Simulation summary

Co3Ag [P-6m2], on the lattice of Co3Pd / DFT (PBEsol) / mean distance to the nearest neighbour: 2.416 Å / mean distance from the Ag site to its 12 nearest neighbours: 2.618 Å
A15 niobium-germanium, -2% (110) biaxial strain / PET-OMat-S (machine-learned potential) / volume: 16.9 Å³ per atom; vs experiment: unstrained Nb3Ge (Pm-3n): volume = 17.25 Å³/atom (diffraction)
rhombohedral Ge$_{5}$Si$_{9}$ [R3m, No. 160], -1% (10$\bar{1}$0) biaxial strain / DFT (PBEsol) / volume: 20.6 Å³ per atom
tetragonal Ti$_{5}$SiN$_{8}$ [I$\bar{4}$, No. 82], under uniaxial strain of +2% in the [100] direction / GLLB-SC / hole mass (harmonic mean over directions): 1.488 m_e
monoclinic ScCu$_{2}$InO$_{4}$ [C2/m, No. 12], -2.25% (001) biaxial strain / DFT (PBEsol) / lattice constant a: 11.30 Å / lattice constant b: 3.180 Å / lattice constant c: 5.762 Å / density: 5.665 g/cm³ / mean distance to the nearest neighbour: 1.878 Å / shortest distance from O to its first shell of neighbours: 1.795 Å
HfZr4CN4 [R3m] / PET-MAD-S 1.6 (machine-learned potential) / bulk modulus: 208 GPa
MoRuSi [F-43m] / DFT (PBE) (remark: without LO-TO splitting) / highest zone-center phonon: 303 cm⁻¹
rhombohedral AuLi$_{7}$O$_{4}$ [R$\bar{3}$m, No. 166], external pressure of 8 GPa / DFT (PBE) / hole mass (harmonic mean over directions): 1.874 m_e
hexagonal GdAgGe [P$\bar{6}$2m, No. 189], +1.6% (0001) biaxial strain / DFT (PBEsol) / density of states within about 0.2 eV of the Fermi level: 0.158 states/eV per atom / spin polarisation near the Fermi level: -1.64 % / largest spin moment on one atom: 6.809 μB / energy relative to the unstrained cell: 4.139 meV/atom / mean in-plane stress, positive in tension: 2.011 GPa
orthorhombic Ag$_{5}$AuIn$_{2}$ [C222, No. 21] / DFT (PBEsol) / volume: 17.7 Å³ per atom
Co [Fm-3m] / DFT (PBEsol) / elastic constant C12: 196.2 GPa / elastic constant C44: 164.7 GPa / largest spin moment on one atom: 1.587 μB / Poisson's ratio (Hill average): 0.293 / longitudinal speed of sound in a polycrystal: 6.482 km/s / transverse speed of sound in a polycrystal: 3.505 km/s; vs experiment: C12 = 160 GPa (298 K), C44 = 92 GPa (298 K), Poisson's ratio = 0.337 (β (fcc), 298 K); Co (P63/mmc): longitudinal speed of sound = 5.88 km/s (293 K), transverse speed of sound = 3000 m/s; Co (cubic close-packed (fcc), nanocrystalline, Fm-3m): ordered moment = 1.8 μB (film, 21.6 nm, for Co, 300 K, SQUID magnetometry)
TiTaTe4 [P-3m1] / r²SCAN+rVV10 / density of states within about 0.2 eV of the Fermi level: 0.550 states/eV per atom
3C-silicon carbide [F$\bar{4}$3m, No. 216], -0.5% (111) biaxial strain / DFT-LDA / volume: 10.0 Å³ per atom; vs experiment: unstrained SiC (F-43m): volume = 10.35 Å³/atom (diffraction)
tetragonal La$_{2}$TiBiO$_{6}$ [P4/mmm, No. 123], external pressure of 5 GPa / DFT (PBEsol) / volume: 14.0 Å³ per atom
tetragonal Pb$_{2}$HfTiO$_{6}$ [P4mm, No. 99], +1.5% (100) biaxial strain / DFT (PBE) (remark: without LO-TO splitting) / highest zone-center phonon: 734 cm⁻¹
tetragonal LaBiTi$_{2}$O$_{6}$ [P4/mmm, No. 123] / DFT (PBEsol) / volume: 12.1 Å³ per atom
trigonal AlGaP$_{2}$ [P3m1, No. 156], -1% (0001) biaxial strain / GFN1-xTB (tight binding) / volume: 21.6 Å³ per atom
monoclinic Ti$_{3}$W$_{3}$C$_{5}$ [Cm, No. 8] / DFT (PBEsol) / lattice constant a: 5.256 Å / lattice constant b: 9.089 Å / lattice constant c: 5.282 Å / density: 10.54 g/cm³ / mean distance to the nearest neighbour: 2.061 Å / β of the conventional cell: 109.4 °
cubic CoAg$_{2}$ [Fm$\bar{3}$m, No. 225] / r2SCAN meta-GGA / density of states within about 0.2 eV of the Fermi level: 0.314 states/eV per atom / mean Fermi velocity: 9.550 10⁵ m/s / spin polarisation near the Fermi level: -18.05 % / largest spin moment on one atom: 2.019 μB
hexagonal Ru$_{6}$PbGe [P$\bar{6}$m2, No. 187] / optB88-vdW / density of states within about 0.2 eV of the Fermi level: 1.865 states/eV per atom / spin polarisation near the Fermi level: -0.19 % / largest spin moment on one atom: 0.055 μB
ZrSn3S8 [R-3m] / MACE-MPA-0 (machine-learned potential) / lowest optical phonon at the zone centre (negative if imaginary): 52.51 cm⁻¹
tetragonal CuO (copper(II) oxide) [P4$_{2}$/mmc, No. 131] / RPBE+U / volume: 11.5 Å³ per atom; vs experiment: CuO (C2/c): volume = 10.11 Å³/atom (diffraction)
monoclinic Sc$_{5}$AlN$_{6}$ [C2/m, No. 12] / vdW-DF (remark: doubtful: the gap is so narrow that the bands may be inverted) / electron effective mass: 0.24 electron masses
trigonal LaYSc$_{2}$O$_{6}$ [P$\bar{3}$m1, No. 164] / r2SCAN meta-GGA / electron effective mass: 0.96 electron masses
orthorhombic Sn$_{2}$GeSiO$_{8}$ [Cmm2, No. 35], -3.6% (010) biaxial strain / rigid-ion Morse (force field) / energy relative to the unstrained cell: 51.59 meV/atom / mean in-plane stress, positive in tension: -23.73 GPa
SrPd [Cmcm] / DFT (PBE) (remark: doubtful) / density of states within about 0.2 eV of the Fermi level: 0.286 states/eV per atom
MoSe$_{2}$ (molybdenum diselenide), two-dimensional structure, cell parameters taken from MoS$_{2}$ / DFT-LDA / theoretical band gap: 1.37 eV
orthorhombic SnSi$_{2}$CGe$_{2}$ [Imm2, No. 44], under uniaxial strain of +2.4% in the [010] direction / DFT (PBE) / volume: 20.1 Å³ per atom
orthorhombic GeSi$_{2}$O$_{6}$ [C222, No. 21], -1.5% (001) biaxial strain / HSE06@PBE / theoretical smallest direct gap: 6.438 eV
CsCl-type MgTl / DFT (PBEsol) / volume: 23.6 Å³ per atom; vs experiment: volume = 23.88 Å³/atom (diffraction)
rhombohedral Ga$_{2}$CS [R3m, No. 160], ε = +2% along [0001], all other strain components zero / MACE-MPA-0 (machine-learned potential) / energy relative to the unstrained cell: 2.485 meV/atom / uniaxial stress, positive in tension: 2.373 GPa
orthorhombic TiNbSi$_{4}$ [Amm2, No. 38], (001) biaxial strain, ε$_{∥}$ = -4.5%, ε$_{⊥}$ = 0 / MACE-MPA-0 (machine-learned potential) / energy relative to the unstrained cell: 88.96 meV/atom / mean in-plane stress, positive in tension: -24.49 GPa